Simulation summary

crystal  symmetry  system  method  remark  result  measured
Ba2GaO3Br  P4/nmm  -  DFT-PBEsol  -  hole mass (harmonic mean over directions) 1.828 m_e  -
Li2SrNb2O7  I4/mmm  -1% biaxial strain in the (001) plane  PET-MAD-S 1.6 (machine-learned potential)  -  volume 12 Å³/atom  unstrained Li2SrNb2O7 (I4/mmm): volume 11.76 Å³/atom (diffraction)
Co3Ru4Cu5  P3m1  -  SevenNet-0 (machine-learned potential)  -  lowest optical phonon at the zone centre (negative if imaginary) 19.77 cm⁻¹  -
SnS2  R-3m  in the SnSe2 lattice  rev-vdW-DF2  -  shear modulus (Hill average) 11.68 GPa; Young's modulus (Hill average) 26.52 GPa; elastic constant C11 74.89 GPa; elastic constant C12 14.86 GPa; elastic constant C13 0.27 GPa  -
CrRuPd6  P4/mmm  -  optB86b-vdW  -  calculated band gap 0.0 eV  -
Ni5B2  Cmmm  -  DFT-r2SCAN  -  density of states within about 0.2 eV of the Fermi level 0.603 states/eV per atom; spin polarisation near the Fermi level -24.36 %; largest spin moment on one atom 0.803 μB  -
LiGeBiSe3  Cm  -  r2SCAN+rVV10+SOC  doubtful: it includes the strain energy of another functional's geometry  energy of formation -0.5 eV/atom  -
K2Pd2CoS4  Fmmm  no spin  DFT-PBEsol  -  density of states within about 0.4 eV of the Fermi level 0.582 states/eV per atom; energy relative to the ferromagnetic start 232.2 meV per Co atom  -